First-principles data

PuCo2Si2 in Fmmm, +2.25% uniaxial strain along [100]; HSE06 hybrid DFT; calculated band-gap energy: 0.00 eV
Cu2HgSiO4 in Pmn21, #31, uniaxial [010] strain of -1.5%; HSE06 hybrid DFT; calculated band-gap energy: 0.24 eV
Ga2As2Se3Te3 in P2/m, #10, uniaxial [010] strain of +1%; HSE06 hybrid DFT; calculated band-gap energy: 0.00 eV
TiIrCuAl5 in P3m1; HSE06 hybrid DFT; calculated band-gap energy: 0.00 eV
CsCl-type RuSi; HSE06 hybrid DFT; calculated band-gap energy: 0.00 eV [experimental value: RuSi (P213): band gap = 0.31 eV (activated resistivity)]
Fe8P2Sb5As in Cm, #8; HISS; calculated band-gap energy: 0.00 eV
Sr2CuH6 in P-3m1, #164; DFT-LDA; calculated band-gap energy: 0.00 eV
Li7Cu in Cmmm, +4.5% shear strain between [010] and [100]; HISS; calculated band-gap energy: 0.00 eV
Ba2TiSnO6 in P4/mmm, #123, applied [001]–[110] shear of +5.4%; PBEsol0; calculated band-gap energy: 4.85 eV
SnC2N4 in Pn-3m, #224; BLYP; calculated band-gap energy: 3.25 eV
C6H2F4O2 in P21/c, #14, at 1 gigapascals; DFT-LDA; calculated band-gap energy: 2.70 eV
LiHg2InSe2S2 in P-4, #81, -1% isotropic strain within the (001) plane; HSE03; calculated band-gap energy: 1.33 eV
Ni4S in P-421c, #114; DFT (PBEsol); calculated band-gap energy: 0.00 eV
Na2LiWO3F3 in R3, #146; HSE06 hybrid DFT; calculated band-gap energy: 6.16 eV
Sc6N in P-31m, #162, at the lattice parameters of Sc6O; DFT (PBEsol); calculated band-gap energy: 0.00 eV
Pb3STeSe in C2/m, #12; r2SCANh; calculated band-gap energy: 1.09 eV